DFT results

PBEsol gives Sn3TiO8 in Immm ((001) in-plane biaxial strain of +2%, no out-of-plane cell relaxation) a hole effective mass (harmonic mean over directions) of 1.603 m_0, an elastic strain energy of 14.70 meV per atom and a mean in-plane stress σ∥ (positive = tensile) of 9.973 GPa.
PBEsol gives SnCaSrP2 in Cmc21 an E_form of -0.83 eV atom⁻¹.
PBEsol predicts that YNaRbCsCl6 in F-43m (-2.4% biaxial strain parallel to (001)) has a theoretical smallest direct gap of 4.983 eV.
PET-MAD-S 1.6 (machine-learned potential) gives In3NaSb2Te2 in P-4m2 a C44 of 1.68 GPa, a Poisson's ratio (Voigt–Reuss–Hill average) of 0.409, a polycrystalline longitudinal sound velocity of 2.835 km/s, a polycrystalline transverse sound velocity of 1.113 km/s and a Debye temperature from elastic wave velocities of 113.0 K.
PBEsol predicts that Rb2CsPO4 in I-42m (remark: without LO-TO splitting) has a highest optical phonon frequency at Γ of 951 1/cm.
LDA gives SnIn6Sr2 in P-3m1 an E_form of -0.39 eV atom⁻¹.
HSE06 gives WCo3Si4 in R3 an E_form of -0.14 eV atom⁻¹.
PBEsol predicts that CsGeO6Cl in P312 (+1.6% strain along the [11-20] axis, no transverse cell relaxation) (remark: doubtful) has a hole effective mass (harmonic mean over directions) of 5.830 m_0.
r2SCAN predicts that Sn13C in I-4m2 has a lattice parameter along the a axis of 4.487 Å, a c of 44.77 Å, a mass density of 5.730 g/cm3, a ⟨dNN⟩ of 2.732 Å, a smallest first-neighbour distance of tin of 2.459 Å and a longest center-to-vertex distance in the Sn coordination polyhedron of 2.826 Å.
r2SCAN gives ordered Zr0.5Ti0.5PdSi in R3m ((11-20) in-plane biaxial strain of +2.4%, no out-of-plane cell relaxation) a hole effective mass (harmonic mean over directions) of 0.685 m_0, a median photon energy hν for optical transitions of 2.711 eV, an elastic strain energy of 20.73 meV per atom and a mean in-plane stress σ∥ (positive = tensile) of 7.517 GPa.
MS1 gives VZrHf2N4 in Pmmm (at the lattice parameters of Hf2ZrTiN4) a theoretical band-gap energy of 0.00 eV.
optB88-vdW+SOC predicts that GaCo4 in I4/m (-3.6% biaxial strain parallel to (001)) has a theoretical band-gap energy of 0.00 eV.
SevenNet-0 (machine-learned potential) gives Ni6FeMn2 in C2/m a frequency of the lowest Γ-point optical mode (negative values denote imaginary frequencies) of 96.44 1/cm.
PBEsol gives HgCu2SiO4 in Pmn21 (-1.5% axial strain in the [010] direction) an elastic strain energy of 0.772 meV per atom and a σ (uniaxial, tension positive) of -1.040 GPa.
WC gives Al8Cu in I4/mmm (-1% biaxial strain parallel to (001)) a density of states N(E) averaged over approximately EF ± 0.2 eV of 0.321 states/eV per atom.
r2SCAN predicts that Ta2La4O11 in P-1 (remark: doubtful) has a conduction-band effective mass of 4.77 m_0.
PBEsol gives tetragonal Fe2B in I4/mcm a density of states N(E) averaged over approximately EF ± 0.2 eV of 0.826 states/eV per atom, an electron spin polarization in an energy window around EF of -11.99 % and a largest single-site spin moment (m_max) of 1.751 Bohr magnetons. Experiment gives Fe2B (I4/mcm) an ordered moment of 1.9 μB (tetragonal CuAl2-type, for Fe).
DSH predicts that C20H8S2 in P21/c has a theoretical band-gap energy of 3.55 eV.
HSE06 gives PtAl2SrO6 in R-3 a reflectance at 589 nm of 9.496 %, a RI at 589 nm of 1.891, a k at 589 nm of 0.000, a RI at 193 nm of 2.556 and a k at 193 nm of 0.965.
HSE06 predicts that NpNi2Si2 in I4/mmm (+1.5% biaxial strain in the (110) plane) has an electron spin polarization in an energy window around EF of -3.25 %, a largest single-site spin moment (m_max) of 3.675 Bohr magnetons, an elastic strain energy of -26.86 meV per atom and a mean in-plane stress σ∥ (positive = tensile) of 0.939 GPa.
PBEsol gives BiPd12Y2P in I4/mmm a density of states N(E) averaged over approximately EF ± 0.4 eV of 0.460 states/eV per atom.
HSE03 predicts that TaSiGe in P3112 (-0.8% axial strain in the [0001] direction) has a theoretical band-gap energy of 0.00 eV. Measurements on unstrained TaSiGe (phase not stated) find a band gap of 0 eV (metallic, no gap).
r²SCAN-L predicts that Sb2Ga2NAs3 in P3m1 has a density of states N(E) averaged over approximately EF ± 0.2 eV of 0.215 states/eV per atom.
CHGNet 0.3.0 (machine-learned potential) gives W3Ti2O12 in Pbcn a shear modulus (VRH average) of 9.38 GPa, a Hill Young's modulus EH of 23.16 GPa, a Poisson's ratio (Voigt–Reuss–Hill average) of 0.235, a polycrystalline longitudinal sound velocity of 2.409 km/s, a polycrystalline transverse sound velocity of 1.419 km/s and a Debye temperature from elastic wave velocities of 180.0 K.